Sn<sub>3</sub>Br<sub>2</sub>I<sub>4</sub> (space group P-3m1, trigonal), 4 GPa by r²SCAN+rVV10 → change in cell volume -14.07 %
kesterite Cu<sub>2</sub>ZnSnSe<sub>4</sub> (space group I-4, tetragonal) by GAM → average volume per atom 25.5 Å³/atom; vs expt.: Cu2ZnSnSe4 (I-42m): volume 22.93 Å³/atom (diffraction)